Computed values

PtPd2Ni3Si3 in Amm2, (010) surface, 15.9 Å film; DFT-PBE; theoretical energy band gap: 0.00 eV
rock salt NaF in Fm-3m, (001) slab, 11.6 Å thin film; HSE06@PBE; theoretical energy band gap: 7.76 eV; vs experiment: bulk NaF (Fm-3m): band gap 11.5 eV (approximate value)
rhombohedral ZnSiCS in R3m, (11-20) slab, 4.9 Å thin film; DFT-PBEsol; theoretical energy band gap: 0.00 eV
cubic Au in Im-3m; PBE+SOC; theoretical energy band gap: 0.00 eV; vs experiment: Au (Fm-3m): band gap 0 eV (a metal, no gap)
Lu4MgHgS8 in F-43m; HSEsol; theoretical energy band gap: 1.75 eV
cubic Al4AsP3 in P-43m; PBE0@PBE; theoretical energy band gap: 2.61 eV
B2 RuAl in Pm-3m, (110) slab, 8.4 Å thin film; WC; theoretical energy band gap: 0.00 eV; vs experiment: bulk RuAl (Pm-3m): band gap 0 eV (metallic, no gap)
zinc blende GaSb; PBEsol+D3(BJ); theoretical energy band gap: 0.31 eV; vs experiment: band gap 0.72 eV (sphalerite)
BaSrZrTiO6 in I-4; PBE0; theoretical energy band gap: 4.82 eV
4H-SiC, (10-10) slab, 10.7 Å slab, dangling bonds saturated with H; HSE06@PBE; theoretical energy band gap: 3.57 eV; vs experiment: bulk SiC (4H polytype, P63mc): band gap 3.26 eV
cadmoselite (CdSe), (10-10) slab, 3.8 Å thin film; DFT-HSE06; theoretical energy band gap: 2.62 eV; vs experiment: bulk CdSe (P63mc): band gap 1.8 eV (0 K)
InGaPAs in P3m1; DFT-HSE06; theoretical energy band gap: 0.46 eV